Simulation summary

| Compound | Space group | Functional | Remark | Result | observed |
|---|---|---|---|---|---|
| Br2ClSi | C2/m, #12 | HSE06 | - | calculated smallest direct gap 5.52 eV; D_calc 2.20 g/cm^3; energy above the convex hull of competing phases 9 meV per atom | - |
| aluminum molybdenum oxide AlMoO3 | P21/m, #11 | HSE06 | - | calculated smallest direct gap 2.86 eV | - |
| Rb2SiS3 | C2/m | HSE06 | - | calculated smallest direct gap 4.00 eV; bandgap calculated with spin–orbit coupling (SOC) 3.90 eV | - |
| alpha-Sb2Te3 | - | HSE06 | - | calculated smallest direct gap 0.48 eV | - |
| BiMoAsO6 | C2 | HSE06 | - | calculated smallest direct gap 3.34 eV; D_calc 5.52 g/cm^3; energy above the convex hull of competing phases 24 meV per atom | - |
| orthorhombic perovskite O3SrZr | Pnma, #62 | HSE06 | - | calculated smallest direct gap 5.36 eV; D_calc 5.46 g/cm^3; energy above the convex hull of competing phases -35 meV per atom | density = 5.45 g/cm³ |
| barium niobium oxide BaNb2O6 | Pbam, #55 | HSE06 | - | calculated smallest direct gap 4.72 eV; bandgap calculated with spin–orbit coupling (SOC) 4.13 eV; D_calc 5.60 g/cm^3; energy above the convex hull of competing phases -52 meV per atom | BaNb2O6 (C2221): band gap = 3.77 eV (powder, diffuse reflectance), band gap = 3.84 eV (powder, diffuse reflectance); BaNb2O6 (orthorhombic): density = 5.44 g/cm³ (298 K) |
| technetium phosphide TcP3 | Pnma, #62 | HSE06 | - | calculated smallest direct gap 0.94 eV | - |
| α-MoO4Zn | - | HSE06 | - | calculated smallest direct gap 5.37 eV; bandgap calculated with spin–orbit coupling (SOC) 5.31 eV; D_calc 4.26 g/cm^3; energy above the convex hull of competing phases -23 meV per atom | optical gap = 3.96 eV (roughly, as the cut-off of a 2 mm thickness, at an unstated temperature, by optical transmission, on a single crystal), density = 4.34 g/cm³ |
| InS6Sb3 | Cmc21, #36 | HSE06 | - | calculated smallest direct gap 2.03 eV; bandgap calculated with spin–orbit coupling (SOC) 1.91 eV | - |
| calcium copper oxide CaCuO2 | P4/mmm, #123 | r2SCAN | - | calculated smallest direct gap 1.02 eV | - |
| yttrium vanadium oxide Y3VO6 | R-3, #148 | HSE06 | - | calculated smallest direct gap 3.11 eV; bandgap calculated with spin–orbit coupling (SOC) 3.09 eV | - |
| rubidium sodium manganese fluoride Rb2NaMnF6 | I4/mmm, #139 | r2SCAN+U | - | calculated smallest direct gap 1.73 eV; bandgap calculated with spin–orbit coupling (SOC) 1.67 eV | - |
| As2Ca2Mg2O | I4/mmm, #139 | HSE06 | - | calculated smallest direct gap 1.79 eV | - |
| α-BLi3N2 | - | HSE06 | - | calculated smallest direct gap 5.23 eV | - |
| lead tin telluride PbSnTe2 | R-3m, #166 | HSE06 | - | calculated smallest direct gap 0.72 eV | - |
| sodium chromium fluoride Na6CrF12 | P-1, #2 | HSE06 | - | calculated smallest direct gap 0.90 eV | - |
| CsCu3TiSe4 | P21/m | HSE06 | - | calculated smallest direct gap 2.49 eV | - |
| scandium gallium oxide ScGaO3 | C2/m, #12 | HSE06 | - | calculated smallest direct gap 5.33 eV | - |
| CaNb2O4 | Pbcm | HSE06 | - | calculated smallest direct gap 2.35 eV; bandgap calculated with spin–orbit coupling (SOC) 2.08 eV | - |
| zinc beryllium selenide ZnBe2Se3 | Imm2, #44 | r2SCAN+rVV10 | - | calculated smallest direct gap 3.08 eV | - |
| Ag2In2Se6Si | Cc, #9 | HSE06 | - | calculated smallest direct gap 1.42 eV | band gap = 1.68 eV (300 K, optical absorption edge) |
| magnesium mercury cadmium selenide Mg2HgCdSe4 | I-42m, #121 | HSE06 | - | calculated smallest direct gap 1.98 eV | - |
| barium strontium zirconium oxide BaSrZr2O6 | I4mm, #107 | HSE06 | - | calculated smallest direct gap 4.80 eV | - |
| GaGe2LiSe6 | Cc, #9 | HSEsol | - | calculated smallest direct gap 2.33 eV; bandgap calculated with spin–orbit coupling (SOC) 2.26 eV; D_calc 4.43 g/cm^3; energy above the convex hull of competing phases 9 meV per atom | GaGe2LiSe6 (Fdd2): band gap = 2.64 eV; GaGe2LiSe6 (orthorhombic, Fdd2): density = 4.384 g/cm³ (93 K, X-ray density) |
| Nd2O4 | C2/m, #12 | HSE06 | 4f levels left out | calculated smallest direct gap 5.52 eV; bandgap calculated with spin–orbit coupling (SOC) 5.30 eV | - |
| cesium gadolinium beryllium telluride CsGdBeTe3 | Cmcm, #63 | HSE06 | - | calculated smallest direct gap 2.15 eV | - |
| silver mercury tin telluride Ag2HgSnTe4 | I-4, #82 | HSE06 | - | calculated smallest direct gap 0.48 eV | - |
| calcium thulium oxide CaTm2O4 | Pnma, #62 | HSE06 | 4f levels left out | calculated smallest direct gap 5.44 eV; bandgap calculated with spin–orbit coupling (SOC) 5.43 eV | - |
| RbAgZrS3 | P21/m | HSE06 | - | calculated smallest direct gap 1.73 eV | - |
| rubidium scandium oxide RbScO2 | R-3m, #166 | HSE06 | - | calculated smallest direct gap 5.32 eV; bandgap calculated with spin–orbit coupling (SOC) 4.90 eV | - |
| rubidium sulfide Rb2S5 | P212121, #19 | HSE06 | - | calculated smallest direct gap 2.80 eV | - |